Simulation summary

Crystal; Symmetry; measured; Functional; Remark; Result
Sr2CdBr6; P-3; -; DFT-HSE06; -; theoretical least direct gap 3.90 eV
Sr2MnO4; I4/mmm; volume = 12.80 Å³/atom (diffraction); DFT-r2SCAN; -; volume 12.8 Å³/atom
As4Se5; P2_1; -; r²SCAN+rVV10; -; "density 4.53 g/cm³; energy above competing phases 50 meV/atom; cohesive energy 2.94 eV/atom"
CaNdAlO4; I4mm; -; DFT-r2SCAN; 4f levels left out; theoretical band gap 3.61 eV
ordered V2In0.5Al0.5C(0001) surface; P-6m2; -; DFT-r2SCAN; -; work function 4.42 eV
SrCaZn; P4/nmm; -; phonons alone in r²SCAN, at 300 K; -; "mean free path of electrons at 300 K in r2SCAN, with any correction for spin-orbit coupling 7.7 nm; phonon-limited resistivity at 300 K in r2SCAN, with any correction for spin-orbit coupling 25.62 μΩ cm"
LiHgVO4; Cmcm; -; r²SCAN+rVV10; -; bulk modulus 70 GPa
HfZr2C(10-14) surface; R-3m; -; DFT-r2SCAN; -; work function 4.01 eV